DFT results

We ran DFT (r2SCAN) on Pd3In2Sn3 (R-3m) (at 20 GPa) and found that its density of states within about 0.2 eV of the Fermi level is 0.333 states/eV per atom. When TiMo4Al (C2/m) is calculated with r²SCAN-L, the density of states within about 0.2 eV of the Fermi level is 0.815 states/eV per atom. We ran DFT (LDA) on Ga2B2As3Sb (P3m1) (+2% biaxial strain in the (10-10) plane) and found that its density of states within about 0.2 eV of the Fermi level is 0.191 states/eV per atom. We ran DFT (r2SCAN) on LuRu2GaC (Cmcm) and found that its density of states within about 0.2 eV of the Fermi level is 0.428 states/eV per atom. When MnIr8 (I4/mmm) is calculated with hybrid DFT (HSE06), the density of states within about 0.2 eV of the Fermi level is 0.575 states/eV per atom, the spin polarisation near the Fermi level is -7.50 % and the largest spin moment on one atom is 3.959 μB. We ran DFT (r2SCAN) on NbAg4 (I4/m) and found that its density of states within about 0.2 eV of the Fermi level is 0.908 states/eV per atom, its shear modulus (Hill average) is 33.08 GPa, its Young's modulus (Hill average) is 91.40 GPa, its elastic constant C11 is 161.6 GPa, its elastic constant C12 is 104.3 GPa and its elastic constant C13 is 116.8 GPa. When Hf5Ga2C3 (R-3m) (+1.6% biaxial strain in the (10-10) plane) is calculated with TM, the density of states within about 0.2 eV of the Fermi level is 0.260 states/eV per atom. We ran DFT (r2SCAN) on YLuAu6 (Pmm2) (+0.75% uniaxial strain along [001]) and found that its density of states within about 0.2 eV of the Fermi level is 0.312 states/eV per atom, its energy relative to the unstrained cell is 0.407 meV/atom and its uniaxial stress, positive in tension is 0.798 GPa. When Cr8Ru (I4/mmm) (+3% biaxial strain in the (001) plane, other dimensions held) is calculated with DFT (r2SCAN), the density of states within about 0.2 eV of the Fermi level is 0.942 states/eV per atom, the energy relative to the unstrained cell is 41.76 meV/atom and the mean in-plane stress, positive in tension is 17.80 GPa. We ran SCAN on hcp yttrium (P6_3/mmc) and found that its density of states within about 0.2 eV of the Fermi level is 1.837 states/eV per atom and its mean Fermi velocity is 2.944 10⁵ m/s. We ran MGGAC on Ni8AgAu (P2/m) and found that its density of states within about 0.2 eV of the Fermi level is 0.610 states/eV per atom, its spin polarisation near the Fermi level is -50.93 % and its largest spin moment on one atom is 0.807 μB. When tetragonal BaCoS2 is calculated with WC, the density of states within about 0.2 eV of the Fermi level is 0.964 states/eV per atom, the spin polarisation near the Fermi level is -45.78 % and the largest spin moment on one atom is 1.470 μB. Experimentally, BaCoS2 (P4/nmm) has an ordered moment of 3 μB (for Co, roughly, by neutron diffraction, on a powder). We ran DFT-PBEsol on Sr2Ir2GeSi (P4mm) and found that its density of states within about 0.2 eV of the Fermi level is 0.523 states/eV per atom. When Cu2InBi2 (P2_1/m) is calculated with DFT-PBEsol (remark: doubtful), the density of states within about 0.2 eV of the Fermi level is 0.372 states/eV per atom. We ran hybrid DFT (HSE06) on Hf3Ni (Cmcm) and found that its density of states within about 0.2 eV of the Fermi level is 0.749 states/eV per atom. When NbMnPd6 (P4/mmm) is calculated with DFT-PBEsol, the density of states within about 0.2 eV of the Fermi level is 0.357 states/eV per atom, the spin polarisation near the Fermi level is 33.55 %, the shear modulus (Hill average) is 92.33 GPa, the Young's modulus (Hill average) is 240.4 GPa, the elastic constant C11 is 339.6 GPa and the elastic constant C12 is 101.1 GPa.